Calculated properties

Calculations on FePt2Ni (space group P4/mmm) with MACE-MPA-0 (machine-learned potential) yield an atomic volume of 14 Å³/atom.
Calculations on Cd2ZnSTe2 (space group Imm2, orthorhombic) (-2% biaxial strain in the (001) plane) with PET-OMat-S+D3(BJ) (machine-learned potential) yield an atomic volume of 29 Å³/atom.
Calculations on Ti2Zr3Al (space group R32, rhombohedral) with PBEsol yield an atomic volume of 19 Å³/atom.
With vdW-DF-cx, we obtain for D022 TiAl3 an atomic volume of 16 Å³/atom.
Calculations on Fe3CoPt4 (space group C2/m) (+0.5% uniaxial strain along [001]) with PBE yield an atomic volume of 14 Å³/atom.
Calculations on Hf3TiO8 (space group I-42m) with SevenNet-l3i5+D3(BJ) (machine-learned potential) yield an atomic volume of 11 Å³/atom.
With SevenNet-0 (machine-learned potential), we obtain for SnGeSi14 (space group Amm2) an atomic volume of 21 Å³/atom.
With MACE-MPA-0 (machine-learned potential), we obtain for MgIn2S4 (space group Fd-3m) an atomic volume of 23 Å³/atom. Measurements on it find a volume of 21.80 Å³/atom (diffraction).
With optB86b-vdW, we obtain for PbGe (space group F-43m, cubic) an atomic volume of 33 Å³/atom.
With MACE-MPA-0 (machine-learned potential), we obtain for Zn3SeTe2 (space group I-4m2, tetragonal) (I-4m2 order) an atomic volume of 28 Å³/atom.
Calculations on ordered TlGaSe1.5Te0.5 (space group P3m1, trigonal) with PET-OMAD-S+D3(BJ) (machine-learned potential) yield an atomic volume of 27 Å³/atom.
With EAM (force field), we obtain for tetrataenite (NiFe) an atomic volume of 10 Å³/atom. In experiments on NiFe (P4/mmm), the volume is 11.49 Å³/atom (diffraction).
Calculations on MoV2 (space group Fd-3m, cubic) with PBE yield an atomic volume of 14 Å³/atom.
With LDA, we obtain for ordered Sn0.6Ge0.4 (space group R-3m, rhombohedral) an atomic volume of 23 Å³/atom.
With PET-OMat-S+D3(BJ) (machine-learned potential), we obtain for HfZr3O8 (space group Amm2) (-1.5% biaxial strain in the (001) plane) an atomic volume of 11 Å³/atom.
Calculations on VS2O6 (space group P2_1/c, monoclinic) with PBE+U yield an atomic volume of 15 Å³/atom.
With r2SCAN, we obtain for TiNb4VN6 (space group Pmm2, orthorhombic) (at 8 GPa) an atomic volume of 10 Å³/atom.
With PET-OMat-S+D3(BJ) (machine-learned potential), we obtain for Bi6TeSe5 (space group P3m1, trigonal) (-1% biaxial strain in the (0001) plane) an atomic volume of 30 Å³/atom.
Calculations on HoCrSi2O7 (space group Cmme, orthorhombic) with PBE+U yield an atomic volume of 11 Å³/atom.
With LDA, we obtain for cubic SrRuO3 (space group Pm-3m, cubic) an atomic volume of 12 Å³/atom. When SrRuO3 (Pnma) is measured, the volume is 12.08 Å³/atom (diffraction).
Calculations on C15 ScAl2 (space group Fd-3m, cubic) with PET-MAD-S 1.6 (machine-learned potential) yield an atomic volume of 18 Å³/atom.
Calculations on CoSe (space group P6_3/mmc, hexagonal) (+1% uniaxial strain along [0001]) with CHGNet 0.3.0 (machine-learned potential) (remark: doubtful: it relaxed to a cell whose proportions differ from the given one's by over 8%) yield an atomic volume of 14 Å³/atom. Measurements on unstrained CoSe (P63/mmc) find a volume of 15.12 Å³/atom (diffraction).
With PBE, we obtain for Na2In3Sn2Pb (space group Pmmm, orthorhombic) an atomic volume of 27 Å³/atom.
With PBE+D3(BJ), we obtain for tetragonal BiOI an atomic volume of 24 Å³/atom. When it is measured, the volume is 24.16 Å³/atom (diffraction).